Calculated properties

We ran HSE06 on BeCuAuSiSe$_4$ in I$\bar{4}$ and found that its calculated band gap is 1.34 eV.
When unstrained Ca2CuO3 (Immm) is measured, the highest zone-centre phonon is 670 cm⁻¹ (powder, FTIR transmission). When dicalcium cuprate in Immm ((100) biaxial strain, ε$_∥$ = +2%, ε$_⊥$ = 0) is calculated with HSE06 (remark: without LO-TO splitting), the highest zone-center phonon frequency is 580 cm⁻¹.
In experiments on unstrained ScN (Fm-3m), the band gap is 0.9 eV. We ran AM05 on rock-salt ScN in Fm-3m (-1.5% biaxial strain in the (110) plane) and found that its calculated band gap is 0.00 eV.
We ran SCAN+rVV10 on Mg$_2$LaPt$_2$ in I4/mmm and found that its density of states within about 0.2 eV of the Fermi level is 0.419 states/eV per atom.
We ran r2SCAN on HfNbMo$_3$ in R3m (fixed TaNbMo$_3$ cell) and found that its density of states within about 0.2 eV of the Fermi level is 0.667 states/eV per atom, its Drude plasma energy (mean over directions) is 6.032 eV, its Drude plasma energy (in the basal plane) is 6.245 eV, its Drude plasma energy (along c) is 5.582 eV, its resistivity times mean free path, ρλ (mean over directions) is 8.463 10⁻¹⁶ Ω m² and its resistivity times mean free path, ρλ (in the basal plane) is 7.566 10⁻¹⁶ Ω m².
When BeCdSn$_2$P$_4$ in I$\bar{4}$ is calculated with PBEsol, the volume is 22.2 Å³ per atom.
When ZnCO3 (R-3c) at ambient pressure is measured, the refractive index is 1.7. We ran HSE06+BSE on smithsonite (ZnCO3) in R-3c (at 6 GPa) and found that its binding energy of the lowest direct exciton is 1.609 eV, its energy of the lowest bright exciton is 6.072 eV and its refractive index at 589 nm with excitons is 1.847.
When Ta$_5$Sn in Cmmm is calculated with HSE06, the calculated band gap is 0.00 eV.
We ran r2SCAN on Hf2Pd3Ag in P4mm and found that its density of states within about 0.2 eV of the Fermi level is 0.341 states/eV per atom.
When Ba$_2$SeH$_2$ in P$\bar{3}$m1 is calculated with HSE06, the formation energy is -1.24 eV per atom.
When MgCdZn$_2$S$_4$ in R3m (-1.2% [11$\bar{2}$0] uniaxial strain) is calculated with MS1, the calculated smallest direct gap is 2.170 eV.
We ran vdW-DF-cx on AuLiCu$_2$ in P4/mmm and found that its volume is 13.0 Å³ per atom.
When HfSn2GeO8 in Cmm2 is calculated with SCAN (remark: doubtful: it includes the strain energy of another functional's geometry), the formation energy is -2.34 eV per atom.
We ran AM05 on calcium metavanadate in C2/m and found that its calculated smallest direct gap is 2.776 eV.
We ran LDA on Hg$_4$Se$_3$S in P$\bar{4}$3m and found that its energy of mixing from HgSe and HgS in the F-43m structure is 3.844 meV/atom.
When Al$_2$In$_2$PAs$_3$ in C2/m (biaxially strained by +1.2% in the (001) plane) is calculated with r2SCAN, the calculated band gap is 0.00 eV.
When Sn5Se4Te in R-3m is calculated with PET-MAD-S 1.6 (machine-learned potential), the volume is 28.4 Å³ per atom.
When InAlPSb in Pmm2 is calculated with B3LYP, the lowest optical phonon at the zone centre (negative if imaginary) is 41.34 cm⁻¹.
We ran HSE06 on CdSc$_2$ZrO in P4/mmm and found that its elastic constant C33 is 229.2 GPa, its elastic constant C44 is 70.36 GPa, its Poisson's ratio (Hill average) is 0.240, its longitudinal speed of sound in a polycrystal is 6.023 km/s, its transverse speed of sound in a polycrystal is 3.522 km/s and its elastic Debye temperature is 448.1 K.
We ran AFQMC on CaCdH$_2$O$_2$F$_2$ in Pm and found that its cohesive energy is 4.111 eV/atom.
When Ga$_4$AlP$_2$As$_3$ in R3m is calculated with PBEsol, the lowest optical phonon at the zone centre (negative if imaginary) is 45.07 cm⁻¹.
When rhombohedral potassium niobate in R3m ((10$\bar{1}$0) biaxial strain, ε$_∥$ = +1%, ε$_⊥$ = 0) is calculated with PBEsol, the mean in-plane stress, positive in tension is 2.858 GPa.
We ran BEEF-vdW on Zr$_3$V$_2$Zn in P4/mmm (remark: not the ground state; doubtful) and found that its density of states within about 0.2 eV of the Fermi level is 1.652 states/eV per atom.
We ran LDA on germanium selenide in R$\bar{3}$m and found that its lowest optical phonon at the zone centre (negative if imaginary) is 71.49 cm⁻¹.
When WVSi2C4 in P3m1 is calculated with HSE06, the volume is 11.1 Å³ per atom.
When MgZn$_2$O$_3$ in Immm is calculated with LDA (remark: doubtful: it includes the strain energy of another functional's geometry), the formation energy is -1.98 eV per atom.
When VTiTaC$_3$ in C2 is calculated with HSE06, the volume is 9.9 Å³ per atom.
When Hf2CuNi in Amm2 is calculated with MS0 (remark: doubtful: it includes the strain energy of another functional's geometry), the formation energy is -0.32 eV per atom.
When PdTeSe in P2$_1$/c (-0.8% [010] uniaxial strain) is calculated with rVV10, the volume is 23.9 Å³ per atom.
When InSbO$_3$ in R3m is calculated with PBEsol, the hole mass (harmonic mean over directions) is 1.892 m_e, the shear modulus (Hill average) is 24.44 GPa, the Young's modulus (Hill average) is 66.48 GPa, the elastic constant C11 is 157.2 GPa and the elastic constant C12 is 100.3 GPa.
When Y$_5$LiS$_8$ in I$\bar{4}$ is calculated with PBEsol, the formation energy is -2.10 eV per atom.
We ran EAM (force field) on Zr$_2$Co$_2$NiPd in C2/m and found that its lowest optical phonon at the zone centre (negative if imaginary) is 73.09 cm⁻¹.